Calculated properties

Crystal  Symmetry  System  Functional  Remark  Result  measured
Al$_6$As$_3$P$_2$Sb  P$\bar{4}$m2, tetragonal  -  r²SCAN+D3(BJ)-ATM+SOC  -  hole mass (harmonic mean over directions) 0.338 m_e  -
ordered AlP$_{0.5}$As$_{0.5}$  P$\bar{4}$m2, tetragonal  P = 2 GPa  GFN1-xTB (tight binding)  -  volume 21 Å³ per atom  -
rock-salt CaTe  Fm-3m  -  GGA-PBEsol  -  mean lattice thermal conductivity at 300 K 10.48 W/(m K); mean lattice thermal conductivity at 300 K with a single isotope of each element 10.91 W/(m K)  -
ordered Mg$_{1.5}$Cd$_{0.5}$OS  C2, monoclinic  at the lattice parameters of Mg$_3$ZnO$_2$S$_2$  DSH  -  theoretical band gap 4.0 eV  -
Sc3Ru2Pt  Cmmm  -  r²SCAN  -  electron-phonon coupling constant λ 0.154; electrons' mean free path at 300 K 23.02 nm  -
F$_6$SnSr  R$\bar{3}$m, rhombohedral  -  GGA-PBEsol  -  volume 14 Å³ per atom  -
In$_2$LaZn  P4/mmm, tetragonal  -  AM05  -  theoretical band gap 0.0 eV  -
ordered La$_3$N$_2$Te$_{0.5}$S$_{0.5}$  C2/m, monoclinic  -  r²SCAN-L  -  density of states within about 0.4 eV of the Fermi level 0.265 states/eV per atom  -
Al$_2$BGaSb$_4$  Pmm2, orthorhombic  -  GGA-PBEsol  -  shear modulus (Hill average) 33.64 GPa; Young's modulus (Hill average) 85.10 GPa; Poisson's ratio (Hill average) 0.265; Vickers hardness (empirical estimate) 5.079 GPa; longitudinal speed of sound in a polycrystal 4.595 km/s; transverse speed of sound in a polycrystal 2.598 km/s  -
ordered Mo$_{0.5}$W$_{0.5}$TiSiGe$_3$  C2, monoclinic  -  GGA-PBEsol  -  volume 15 Å³ per atom  -
CsSbTe2  R3m  -  r²SCAN  -  volume 40 Å³ per atom  -
Ge$_2$PbSi$_8$Sn  P1, triclinic  ε$_{biax}$ = -1.2% in the (010) plane  PET-OMat-S (machine-learned potential)  -  volume 23 Å³ per atom  -
cadmium silicon phosphide  I$\bar{4}$2d, tetragonal  -  r²SCAN  -  lowest optical phonon at the zone centre (negative if imaginary) 69.68 cm⁻¹; mean lattice thermal conductivity at 300 K 13.14 W/(m K); lattice thermal conductivity across the c axis at 300 K 13.52 W/(m K); lattice thermal conductivity along the c axis at 300 K 12.40 W/(m K); mean lattice thermal conductivity at 300 K with a single isotope of each element 13.54 W/(m K)  thermal conductivity = 13.6 W/(m K) (chalcopyrite, single crystal), thermal conductivity = 13.6 W/(m K) (295 K)
GaAl3N4  C2/m  -  r²SCAN  without LO-TO splitting  highest zone-center phonon 751 cm⁻¹  -
Al$_3$As$_5$B$_2$  R3m, rhombohedral  ε$_{biax}$ = -1.2% in the (10$\bar{1}$0) plane  HSE  -  theoretical smallest direct gap 1.148 eV; energy relative to the unstrained cell 3.683 meV/atom; mean in-plane stress, positive in tension -2.611 GPa  -
Ca2PtIn  P4/mmm  -  TPSS  -  theoretical band gap 0.0 eV  -